crystal & space group & system & theory & maximum spin magnetic moment on a single atom [μ_B] & strain-induced change in total energy [meV per atom] & applied uniaxial stress (σ > 0 for tension) [GPa] & observed \\
\hline
nickel thiophosphate & C2/m, monoclinic & -0.5% uniaxial strain along [100] & PBE+D3(BJ) & 1.076 & 0.226 & -0.700 & unstrained NiPS3 (monoclinic layered honeycomb, C2/m): ordered moment 1.05 μB (for Ni, quoted from earlier experiment) \\